Simulation summary

At the GGA-PBEsol level, the (101) face of LaNi4Si2 (lanthanum nickel silicide) in #140 (slab thickness = 12.8 Å) shows a surface energy per unit area of 1.78 J m-2.
At the GGA-PBEsol level, CdHgZnS3 in P21 shows an effective mass of electrons of 0.09 m0.
According to PET-OMAD-S+D3(BJ) (machine-learned potential), Sn substituting for Te in wurtzite ZnTe in P63mc (1 in 18) has an energy of substitution of 2.49 eV.
At the r²SCAN level, a neutral Ni-on-Ge antisite (NiGe) in NiIn2GeO6 in #146 (40-atom simulation cell, with respect to the elemental phases) shows a formation enthalpy of 2.77 eV.
According to r2SCAN+rVV10, Al-site Cd (CdAl) (site 3 of 3) in Ag3InAl2Se6 (silver indium aluminum selenide) in #82 (1 in every 4 substituted) has a calculated widest DOS gap near the Fermi level EF of 1.049 eV and a calculated gap between the highest occupied and lowest unoccupied levels of 0.000 eV.
According to r²SCAN, the Co-Ni-Zn compound CoNi5Zn6 in #65 has a lattice parameter a of 3.988 Å, a lattice constant b of 11.97 Å, a lattice constant c of 5.812 Å, a mass density of 8.916 g/cm3, an average distance from each atom to its closest neighbor of 2.463 Å and a shortest interatomic distance d_min of 2.459 Å.
According to SCAN, ordered PbSe0.5Te0.5 in #12 (remark: doubtful: the cells may differ in a second way, such as a distortion that only some of them made, so their differences needn't come from the stated change) has a calculated widest DOS gap near the Fermi level EF of 0.779 eV. Experiment gives PbSe0.5Te0.5 (alloy, Fm-3m) a band gap of 0.3 eV (300 K, optical gap).
According to HISS, BaLaNO in #29 has a calculated band gap of 2.41 eV.
At the GGA-PBEsol level, the (11-20) face of Pt-Ag-Cu compound PtAg2Cu3 in #160 (slab thickness = 5.4 Å) shows a surface energy per unit area of 1.60 J m-2.
According to HSE, a neutral vacancy on the Si sublattice (VSi) in Cs2SiS3 in #12 (36-site supercell) has a calculated widest DOS gap near the Fermi level EF of 1.769 eV, a calculated gap between the highest occupied and lowest unoccupied levels of 1.471 eV, a total magnetization of the cell of 2 μB and a largest atomic spin magnetic moment of 0.514 μB.
At the r²SCAN level, Hf-site Ni (NiHf) in rocksalt HfN in #225 (1 in every 16 substituted) shows a lattice parameter a of 4.512 Å, an average bond length at the dopant site (6 nearest neighbors) of 2.283 Å and a per-atom volume change ΔV/V0 of 0.044 %.
According to GGA-PBEsol, Al-site Cd (CdAl) (next to 6 Al, 6 Cu and 2 Ni) in Ir-Ni-Cu-Al compound Ir2NiCu2Al5 in #38 (1 in every 20 substituted) has an energy of substitution of 0.71 eV.